Formula & Symmetry & experiment & Theory & Result \\
\hline
YRe4B4 & P42/n & - & GGA-PBE & bulk elastic modulus 257 GPa \\
rhombohedral SrFeO3 & R-3m & SrFeO3 (Pm-3m): saturation moment per atom 0.7 μB (in a saturating field, 4 K, pulsed-field magnetization along [111]) & r²SCAN & magnetization M 0.70 μB/atom \\
TlTcO4 & I41/amd & - & HSE & calculated direct band gap 3.27 eV \\
MgCdPt2O6 & R3 & - & r²SCAN & ΔE_f -1.22 eV per atom \\
monoclinic NiCr2S2Cl4 & C2/m & - & r²SCAN+rVV10 & magnetization M 0.00 μB/atom \\
BaMg2Pb2 & P4/nmm & - & r²SCAN & ΔE_f -0.51 eV per atom \\
trigonal SrMg2Bi2 & P-3m1 & - & GGA-PBE & ΔE_f -0.60 eV per atom \\
Sr2ScOsO6 & C2/m & Sr2ScOsO6 (P21/c): ordered moment 1.6 μB (powder, for Os, neutron diffraction) & HSE & maximum on-site magnetic moment 1.40 μ_B; saturation magnetic polarisation J_s 0.00 T; energy change from FM to the most stable non-FM ordering -54 meV per magnetic atom \\